Computed values

1. Au5Sn in R32: PBEsol volume per atom 18.1 Å^3/atom; vs lab value: volume 17.88 Å³/atom (diffraction)
2. LaCu2Ga2 in P4/nmm: HSE06 volume per atom 18.7 Å^3/atom
3. Ti4C3O in No. 65: PBEsol volume per atom 9.8 Å^3/atom
4. Ta2HfC in No. 194, at 15 GPa: HSEsol volume per atom 14.7 Å^3/atom
5. WNi8 in I4/mmm: HSE06 volume per atom 10.9 Å^3/atom
6. FeGa2Al6 in No. 189, spins 120° spiral: LDA volume per atom 15.0 Å^3/atom
7. NaGeBiTe3 in No. 156, -1% uniaxial strain along [0001]: r2SCAN volume per atom 30.9 Å^3/atom
8. K5PtCuO2 in No. 123: r2SCAN volume per atom 28.7 Å^3/atom
9. Pb3SiO5 in I4/mcm: r2SCAN volume per atom 14.9 Å^3/atom
10. Rh4Co5Ni in No. 187, +3% uniaxial strain along [11-20]: PBEsol volume per atom 12.0 Å^3/atom
11. ZrTa3C2 in No. 12: PBEsol volume per atom 14.2 Å^3/atom
12. GaSF in No. 156, at 2 GPa: rVV10 volume per atom 18.8 Å^3/atom
13. Ca2SnO4 in Pbam: r2SCAN volume per atom 13.1 Å^3/atom; vs lab value: volume 13.02 Å³/atom (diffraction)
14. RuNiAl2 in P4/mmm, +1% biaxial strain in the (100) plane: PBEsol volume per atom 12.6 Å^3/atom
15. TiSn2S3Se3 in No. 146, +2% uniaxial strain along [11-20]: HSE06+D3 volume per atom 24.3 Å^3/atom
16. In4SbAs3Ge4S4 in No. 160: PBEsol volume per atom 25.2 Å^3/atom